First-principles data

According to r²SCAN+D3(BJ), a 2D form of monoclinic S1 Se1 Sn1 (P2<sub>1</sub>/m, #11) (1-layer-thick film) has a calculated smallest valence-to-conduction band gap at the same k-point of 1.383 eV.

At the HSE06@PBE level, a 2D form of orthorhombic S3 Se1 Sn2 (Pmc2<sub>1</sub>, #26) (1-layer-thick film) shows a calculated smallest valence-to-conduction band gap at the same k-point of 1.855 eV.

According to WC, an orthorhombic Ga2 In1 N3(100) slab (Cmc2<sub>1</sub>, #36) (film 14.9 angstroms in thickness) has a calculated smallest valence-to-conduction band gap at the same k-point of 1.262 eV.

At the DFT-PBE level, the (11-20) surface of 9R-ZnS (R3m) (5.6 Å film) shows a calculated smallest valence-to-conduction band gap at the same k-point of 2.844 eV. In the lab, bulk ZnS (F-43m) shows a band gap of 3.7 eV (295 K, optical transmission).